DFT results

- LaScSe2, film, in (11-20) orientation,, thickness t ≈ 12 Å (ordered-cell indices): PBEsol work function 2.73 eV
- (10-10) TiIrP surface in P-62m, film 10.7 angstroms in thickness: r²SCAN work function 3.99 eV
- (101) MoPt3Cu2 surface in P4/mmm, film 5.3 angstroms in thickness: optB88-vdW work function 5.39 eV
- ScGaAl, film, in (001) orientation,, thickness: approx. 8 Å, indexing: ordered cell, substitution: Ge for outermost Ga: LDA work function 3.15 eV
- orthorhombic CuGeO3, two-dimensional crystal, 1-layer slab: LDA (remark: not the ground state; doubtful) work function 6.74 eV
- (11-20) WC-type ZrSe surface, film 5.3 angstroms in thickness: r²SCAN work function 3.66 eV
- (11-20) BaCaPt2Ga2 surface in P-3m1, film 6.6 angstroms in thickness: vdW-DF (remark: doubtful) work function 2.68 eV
- (110) Ba2SrCa surface in F-43m, film 9.9 angstroms in thickness: PBEsol work function 2.57 eV
- (10-10) LaScPd2Ga2 surface in P-3m1, film 3.8 angstroms in thickness: HSE03+SOC work function 4.08 eV
- IrNiO4, (001) film, about 10 Å thick (on the ordered crystal's own axes), with S for the outermost O: MS1 (remark: doubtful: the cells may be in different spin or electronic states, so their differences needn't come from the stated change) work function 5.51 eV
- CrCo2 in Cmcm, (001) surface, 5.9 Å film: PBEsol (remark: doubtful) work function 5.07 eV
- SrRh2As2 in P21/c, (001) surface, 16.7 Å film: r²SCAN work function 4.20 eV
- (010) TiWNi2Si2 surface in P2_1/m, film 9.0 angstroms in thickness: PBEsol work function 4.72 eV
- Y5Sc4Rh4 in I4/m, (101) surface, 11.8 Å film: vdW-DF3-opt2 work function 3.29 eV
- (100) Ti4Fe surface in I4/m, film 3.5 angstroms in thickness: LDA work function 3.41 eV
- ZrAu2 in I4/mmm, (110) surface, 12.5 Å film: r²SCAN work function 4.37 eV
- (100) W8Ru surface in I4/mmm, film 9.4 angstroms in thickness: LDA work function 3.78 eV
- (311) L12 NbRu3 surface, film 3.5 angstroms in thickness: r²SCAN work function 4.15 eV
- V3Zn2N in P4132, (001) surface, 6.5 Å film: PBEsol work function 4.11 eV
- (010) orthorhombic IrSi surface, film 4.9 angstroms in thickness: r²SCAN work function 5.07 eV; vs observed: IrSi (Pnma): work function 5.08 eV (photoemission in UHV)
- (100) Ag5Al4 surface in I4/mmm, film 8.7 angstroms in thickness: HISS (remark: doubtful) work function 4.25 eV
- Ba, film, in (0001) orientation,, ca. 14 Å thick, outermost barium exchanged for strontium: HSE06 work function 2.40 eV
- hcp Hf in P63/mmc, (0001) surface, 10.0 Å film: r²SCAN work function 4.50 eV; vs observed: Hf (P63/mmc): work function 3.65 eV
- (001) WRh2 surface in I4_1/amd, film 5.7 angstroms in thickness: SG4 work function 4.83 eV